| formula | space group | case | method | remark | result | lab value |
|---|---|---|---|---|---|---|
| surface reaction Al(C2H5)3* + TiF4* → Al(C2H5)3F* + TiF3* on the Al-terminated γ-TiAl(110) surface | - | - | harmonic transition-state theory on r²SCAN+rVV10//rev-vdW-DF2 | the same calculation in rev-vdW-DF2 missed its lab check on barriers; only an estimate, as no saddle converged; the slab's lower magnetic state isn't used | log10 of the forward rate coefficient in s⁻¹ per surface site at 200 °C, for unit coverages of the reactants 2.6; log10 of the forward rate coefficient in s⁻¹ per surface site at 300 °C, for unit coverages of the reactants 4.4; log10 of the forward rate coefficient in s⁻¹ per surface site at 400 °C, for unit coverages of the reactants 5.7 | - |
| rhombohedral LaAlO3 | R-3c | interstitial Pt, with the pure elements as reservoirs | r²SCAN with HSE06 band edges | a lower state may be missing; not checked against measurements | formation energy (E_F = E_g/2) 7.32 eV; preferred defect charge q with the electron chemical potential at mid-gap 2 e | - |
| cubic SiC (3C, F-43m) doped with 7.6×10²⁰ cm⁻³ Al (1.56% of the C sites) | - | periodic charge-neutral doping, pristine r2SCAN lattice constants, SOC not included | LAK on r²SCAN geometries | not checked against measurements; one dopant per cell can't show mixed charge states | number of itinerant carriers in the host bands per dopant 0.00 | - |
| wz-Al0.75Sc0.25N containing substitutional C and O at anion-site fractions of 2.08% and 2.08%, respectively | - | fully relaxed, single Al36Sc12CN46O SQS | r²SCAN | the same calculation in r2SCAN+rVV10 missed its lab check | optical dielectric constant normal to the c-axis 4.79; ε∞ (E ∥ c) 5.10 | - |
| Zr5AlSn3 | P63/mcm | - | r²SCAN | - | lattice constant a 8.714 Å; c-axis lattice parameter 5.894 Å | a = 8.655, c = 5.871 Å (diffraction) |
| Zr in place of one Ru atom 4.2 Å below the Ru(0001) surface | - | - | rev-vdW-DF2 | this method missed its lab check on pure metals | reaction energy ΔE for host + Zr(s) → Zr-substituted host + Ru(s) -0.24 eV | - |
| the gas-phase reaction Ge2H6 + H2O → GeH3(OH) + GeH4 | - | - | ωB97M(2)//PBE0-D3(BJ) | not checked against measurements | reaction enthalpy ΔH_r at T = 298 K 10.4 kJ/mol | - |
| polar o-Hf0.5Zr0.5O2 with 6.25% of the cations replaced by Ti | - | (111) film, +3% biaxial strain, Hf15Zr15Ti2O64 SQS cell, single domain, axis 1 = long axis, axis 3 ∥ P (fluorite reference) | r²SCAN+rVV10 | linear only in small strains | clamped-ion elastic constant C33 426 GPa | - |
| Cu | Fm-3m | W-B pair (W on Cu's site and interstitial B), 108-site supercell | r²SCAN | not checked against measurements; the lone B has another site of nearly the same energy; only an order of magnitude, with no vibrational entropy | log10 of the equilibrium association constant K = [XY]/([X][Y]) in dilute solution at 100 °C (pair and free-solute concentrations per host atom) 8.7; log10 of the equilibrium association constant K = [XY]/([X][Y]) in dilute solution at 400 °C (pair and free-solute concentrations per host atom) 5.3 | - |
| cobalt monosilicide | P213, #198 | F interstitial (F(i)), in equilibrium with F2 at 1 bar, compound phases excluded | PBEsol on rescaled r²SCAN geometries | not checked against measurements | log10 of the fluorine solubility (atoms per host atom) at 100 °C -43.3; log10 of the fluorine solubility (atoms per host atom) at 400 °C -25.9; log10 of the fluorine solubility (atoms per host atom) at 800 °C -17.8 | - |
| β-Si3N4(10-10) after N → 3 Cl substitution at 0.8 sites/nm² on the clean surface | - | 1.32 nm² surface cell | rev-vdW-DF2//r²SCAN+rVV10 | a rebuilt layer, which a real surface needn't reach | change in vacuum level on surface modification, aligned to the potential in the slab interior -0.06 eV | - |
| HfF4(100) | - | ligand transfer F* + SiCl(CH3)3 → Cl* + SiF(CH3)3, which hands Cl to a top Hf atom (originally bonded to 6 F), 1.52 nm² surface cell | HSE06-D3(BJ)//r²SCAN+rVV10 | not checked against measurements | initial-state adsorption energy E_ads (negative values indicate binding) -1.08 eV; ΔE_rxn (separated reactants → separated products) -0.15 eV; energy of the adsorbed product state with respect to the separated reactants -1.06 eV; E_des(product) 0.91 eV | - |
| CH3NC(CH3)NC/Ir(111) adsorption system | - | - | r²SCAN+rVV10//rev-vdW-DF2 | the same calculation in rev-vdW-DF2 missed its lab check | formation energy w.r.t. CH4(g) + NH3(g) + H2(g) 4.29 eV | - |
| alpha-quartz silica | - | Se substituting for O (SeO), charge -1, spin 1/2, about C1 symmetry, nucleus: O with 2 Si at 1.61 to 1.62 Å, 4.97 Å from the atom with the most spin | r²SCAN on HSE06 geometries | this charge is never the stable one; in a test radical the isotropic part was over 25% off the all-electron value | a_iso(¹⁷O) -15.0 MHz; ¹⁷O anisotropic hfi parameter (A∥ − a)/2 -1.28 MHz | - |
| dissociation of adsorbed C2H4 into 2 adsorbed CH2 on Mo(321) | - | - | harmonic transition-state theory on rev-vdW-DF2 | this method missed its lab check on barriers | log10 of the forward rate constant in s⁻¹ at 200 °C 5.7; log10 of the forward rate constant in s⁻¹ at 300 °C 7.1; log10 of the forward rate constant in s⁻¹ at 400 °C 8.2; lg(k_rev/s⁻¹) at 300 °C, site-normalised, unit coverages 5.8; log10 of the reactive sticking probability at 300 °C 0.0 | - |
| ferroelectric orthorhombic hafnium oxide | - | Ir substituting for Hf (IrHf) | DD-RSH-CAM | - | full width at half maximum of the emission band at 300 K for electron capture at charge 0 0.65 eV | - |
| amorphous In-Zn-O with In:Zn = 2:1 | - | O atom (bonded to 3 In and 1 Zn at 1.98 to 2.34 Å), pristine structure from quench run 2 | LAK on r²SCAN geometries | such values missed their lab check; a learned potential made the glass | C_Q (e²qQ/h) of ¹⁷O -1.68 MHz | - |
| zinc oxide | - | Sn diffusing interstitially, path: the lowest for long-range travel within one plane, charge +2 | GGA-PBEsol | not checked against measurements | E_mig 0.92 eV | - |
| gaseous GaF3(OMe2)⁺ | - | doublet, in loosely held pieces, cation of: (dimethyl ether)trifluorogallium | ωB97X-D3(BJ) | - | shortest Ga–F distance 1.706 Å; d(Ga–O) 4.178 Å | - |
| gaseous Ir(C2H4)2 | - | name: bis(ethylene)iridium | binary-encounter-Bethe (BEB) theory on Hartree-Fock orbitals with an ωB97M-V threshold | not checked against measurements; Hartree-Fock's electronic state may differ from DFT's | total EI cross section (8 eV) 0.0650 Å²; total EI cross section (10 eV) 0.547 Å²; total EI cross section (12 eV) 1.62 Å²; total EI cross section (15 eV) 3.65 Å²; total EI cross section (20 eV) 7.26 Å²; total EI cross section (30 eV) 12.4 Å² | - |
| amorphous InGaZn4O7 capped with amorphous Al2O3 | - | Zn atom (bonded to 3 O at 1.86 to 1.94 Å; 3.4 Å from the defect's centre; 1.8 Å into the amorphous InGaZn4O7 from the interface) at an O vacancy with 2 N in place of 2 O beside it (charge +2; 1.2 Å into the amorphous Al2O3 from the interface) in a stack | PBEsol ΔSCF on HSE06 geometries | atoms' shifts narrowly missed their lab check; one small model of the interface; includes a wider rearrangement of the stack | Zn 2p BE shift vs. the same atom without the defect 0.47 eV; Zn 2p initial-state shift referenced to the same atom without the defect 0.68 eV; final-state contribution to the Zn 2p core-level shift relative to the same atom without the defect -0.21 eV | - |
| amorphous In-Zn-O with In:Zn = 1:3 | - | Zn atom (bonded to 4 O; 3.93 Å from the defect) at an O vacancy holding one H (charge -1; as H on metal; the missing O was bonded to 1 In and 3 Zn; nearest metals In at 1.4 Å, Zn at 1.8 Å, Zn at 2.1 Å, Zn at 2.7 Å and Zn at 3.3 Å) | HSE06 on r²SCAN geometries | such values missed their lab check; a learned potential made the glass; it may ionize in a larger cell; metals trap two of the electrons, and in HSE06 such forms are almost never as stable as charge +1 | ⁶⁷Zn quadrupole coupling constant (C_Q) 16.3 MHz | - |
| interstitial F in amorphous In-Ga oxide (In:Ga = 1:5) | - | at a site where it rests at charge -1 as a fluoride ion, with F bonded to Ga at 2.00 Å, In at 2.22 Å, Fermi level at the conduction band minimum, against ½F2 | r²SCAN | a learned potential made the glass; not checked against measurements; one site in one model | E_f (q = -1) -3.15 eV | - |
| In-substituted wurtzite Al0.83Sc0.17N (2.08% cation-site substitution) | - | fully relaxed, single Al39Sc8InN48 SQS | r²SCAN+rVV10 | - | effective coordination number (ECN) of Al 4.0; mean Al bond length 1.900 Å; effective coordination number (ECN) of In 4.0; mean In bond length 2.100 Å; effective coordination number (ECN) of Sc 4.0; mean Sc bond length 2.063 Å | - |
| exchange reaction MoF6(g) + Si2H6(g) → MoHF5(g) + SiH3SiH2F(g) | - | - | PW6B95-D3(BJ)//ωB97X-D3(BJ) | not checked against measurements | 298 K activation enthalpy for the singlet channel measured from the separated-reactant asymptote 78.8 kJ/mol | - |
| the gas-phase dissociation IBr → I + Br | - | - | r²SCAN-D4//ωB97X-D3(BJ) | not checked against measurements | bond cleavage energy at 0 K 1.79 eV | - |
| C3H5NO2S²⁻ in water | - | singlet; ligand, in any protonation state: L-cysteinate | ωB97M-V/SMD//B3LYP-D4 with no outer waters | - | HOMO energy level (E_HOMO) -6.963 eV; LUMO energy (may be a diffuse state) 1.142 eV; solvation free energy (continuum model) -797.3 kJ/mol; magnitude of the dipole moment with the center of mass as origin 2.19 D | - |
| low-density non-crystalline InGaZnO4 (mass density 4.75 g/cm³) | - | Ga atom (bonded to 4 O; 3.70 Å from the defect) at interstitial H (charge -1; as H on metal; nearest metals Ga at 1.7 Å, Zn at 1.8 Å, Ga at 3.1 Å, In at 3.4 Å and In at 3.5 Å) | HSE06 on r²SCAN geometries | such values missed their lab check; a learned potential made the glass; usually not the lowest form at this charge | ⁷¹Ga C_Q -16.9 MHz | - |
| Pca2₁ ZrO2 with 6.25% Sr on cation sites, compensated by vacancies on 3.12% of O sites | - | fully relaxed, single Zr30Sr2O62 SQS | r²SCAN+rVV10 | - | ⟨Z*⟩ of Sr 2.64 e; ⟨Z*⟩ of Zr 5.32 e; ⟨Z*⟩ of O -2.66 e | - |
| Mo3Al | Pm-3n | off-center F on Mo's site | r²SCAN | not checked against measurements | ΔE_f relative to the most stable F site (Mo-rich limit set by E_f = 0 for a native defect) 1.03 eV; ΔE_f relative to the most stable F site (Al-rich limit set by E_f = 0 for a native defect) 0.00 eV; formation energy relative to the most stable F site, at the midpoint of the chemical potential range 0.21 eV | - |
| Ir on Mo's site in free-standing monolayer 2H-MoTe2 | - | - | dielectric-dependent range-separated hybrid r²SCAN | a charge is only barely stable; such values missed their lab check | (+2/+1) charge transition level above the VBM 0.06 eV; (+2/+1) charge transition level below the CBM 1.85 eV; absolute (+2/+1) transition level (vacuum level = 0) -5.34 eV | - |
| gas-phase reaction TeHCl → Te + HCl | - | - | transition-state theory on CCSD(T)//PBE0-D3(BJ) | not checked against measurements; the products need a change of spin | log10 of the high-pressure-limit unimolecular rate constant k∞ in s⁻¹ at 200 °C -4.6; log10 of the high-pressure-limit unimolecular rate constant k∞ in s⁻¹ at 300 °C -1.5; log10 of the high-pressure-limit unimolecular rate constant k∞ in s⁻¹ at 400 °C 0.7 | - |